First-principles data

According to WC, Sc3NiSi3 [C2/m] has a computed band gap of 0.00 eV.
According to HSE, Cr2O3 [R-3c] has a computed smallest direct gap of 4.516 eV and a largest spin moment on one atom of 2.835 μB. Experiment gives it an ordered moment of 2.76 μB (corundum, for Cr, extrapolated to 0 K). Experiment gives Cr2O3 (corundum, R-3c) a smallest direct gap of 3.2 eV (film, 300 K, UV-Vis-IR absorption).